GGA-PBEsol run on WZ InP, +4.5% uniaxial strain along [0001] (remark: doubtful: the gap is so narrow that the bands may be inverted) finished: hole mass (harmonic mean over directions) = 0.086 m_e [measured: InP (P63mc): hole mass = 0.25 m_e (nanostructure, in the basal plane, magneto-photoluminescence up to 29 T)]
PBE+D3(BJ) run on trigonal ReMo2HfS8 (space group P3m1, No. 156), -3% uniaxial strain along [0001] finished: net magnetic moment = 0.04 μB per atom
MACE-MPA-0 (machine-learned potential) run on orthorhombic FeAgF4 (space group Cmmm, No. 65), -0.5% uniaxial strain along [100] finished: volume = 15.3 Å³ per atom
PBE+D2 run on trigonal Mo2S2SeTe (space group P3m1, No. 156), +2% uniaxial strain along [0001] finished: energy relative to the unstrained cell = 1.430 meV/atom, uniaxial stress, positive in tension = 1.048 GPa
SevenNet-l3i5 (machine-learned potential) run on trigonal GeSiO4 (space group P321, No. 150), at 9 GPa finished: volume = 14.6 Å³ per atom
r²SCAN run on trigonal GaIn2Sb3 (space group P3m1, No. 156) finished: volume = 33.2 Å³ per atom
PBE+U run on triclinic NbVScO6 (space group P-1, No. 2) finished: largest spin moment on one atom = 1.030 μB
GGA-PBE run on trigonal Mo5HfN6 (space group P-31m, No. 162) finished: lattice constant a = 5.011 Å, lattice constant c = 5.724 Å, density = 9.903 g/cm³, mean distance to the nearest neighbour = 2.190 Å
GGA-PBEsol run on tetragonal SnPbTe2 (space group P4/mmm, No. 123) finished: lattice constant a = 4.504 Å, lattice constant c = 6.371 Å, density = 7.465 g/cm³, mean distance to the nearest neighbour = 3.185 Å, shortest distance from Sn to its first shell of neighbours = 3.185 Å, longest distance from Sn to its first shell of neighbours = 3.185 Å
GGA-PBEsol run on orthorhombic NbTaAsSb (space group Imm2, No. 44), at 7.5 GPa finished: volume = 18.1 Å³ per atom
r²SCAN run on tetragonal ZnSc2Si (space group P4/mmm, No. 123), at 4.5 GPa finished: density of states within about 0.2 eV of the Fermi level = 0.567 states/eV per atom, mean Fermi velocity = 3.235 10⁵ m/s
GGA-PBEsol run on ilmenite SnZnO3 finished: volume = 11.4 Å³ per atom
GGA-PBE run on tetragonal MoCrO6 (space group P4mm, No. 99) finished: lowest optical phonon at the zone centre (negative if imaginary) = -1142 cm⁻¹
GGA-PBEsol run on ScNbGa2Sb2 (space group Amm2), +2.4% biaxial strain in the (001) plane finished: lattice constant a = 4.026 Å, lattice constant b = 4.036 Å, lattice constant c = 14.73 Å, density = 7.227 g/cm³, mean distance to the nearest neighbour = 2.846 Å, shortest distance from Nb to its first shell of neighbours = 2.905 Å
r²SCAN+rVV10 run on monoclinic Sn2SeTe (space group P2_1/m, No. 11) finished: volume = 29.8 Å³ per atom
LDA run on Nb2CN (space group R-3m), -1% biaxial strain in the (10-10) plane finished: density of states within about 0.2 eV of the Fermi level = 0.318 states/eV per atom, mean Fermi velocity = 7.352 10⁵ m/s
non-SCC DFTB (tight binding) run on rocksalt SiC (space group Fm-3m, No. 225) finished: shear modulus (Hill average) = 247.6 GPa, Young's modulus (Hill average) = 631.2 GPa, energy relative to the R3m structure = 897.7 meV/atom, Poisson's ratio (Hill average) = 0.275, longitudinal speed of sound in a polycrystal = 16.52 km/s, transverse speed of sound in a polycrystal = 9.206 km/s [measured: SiC (4H, P63mc): Poisson's ratio = 0.14 (single crystal, 298 K); SiC (P63mc): transverse speed of sound = 7.64 km/s (ceramic, pressureless sintered Enhanced Hexoloy, residual porosity, density 3.156 g/cm3, ultrasonic); SiC (phase not stated): shear modulus = 168.3 GPa (298 K, sample density 3.128 g/cm3), Young's modulus = 410 GPa (ceramic, sintered), longitudinal speed of sound = 12000 m/s, or 12 km/s (ceramic, sintered, typical value)]
GGA-PBE run on Cu2InGaSe4 (space group Aem2) finished: volume = 24.2 Å³ per atom
SCAN run on hexagonal Al5Co2 (space group P6_3/mmc, No. 194) finished: theoretical band gap = 0.00 eV
GGA-PBE run on trigonal Zn3CdTe4 (space group P3m1, No. 156) finished: mean electron effective mass = 0.07 electron masses
HSE06@PBE run on tetragonal Hf2InCsO6 (space group P4/mmm, No. 123), at 6 GPa finished: theoretical smallest direct gap = 1.821 eV
HSE06 run on trigonal AlSbO4 (space group P3_221, No. 154) finished: theoretical band gap = 4.42 eV
revPBE run on hexagonal V3ScAs5 (space group P-62m, No. 189) finished: density of states within about 0.2 eV of the Fermi level = 0.798 states/eV per atom, spin polarisation near the Fermi level = 40.77 %, largest spin moment on one atom = 1.089 μB
RPBE run on trigonal CTi3O8 (space group P3m1, No. 156) finished: mean electron effective mass = 1.33 electron masses